Hg(ClO3)(OH) (Pbcm): theory against experiment

Volume. Calculations give 13.41 Å³/atom with r²SCAN+rVV10. Experiment gives 13.60 Å³/atom (170 K, diffraction).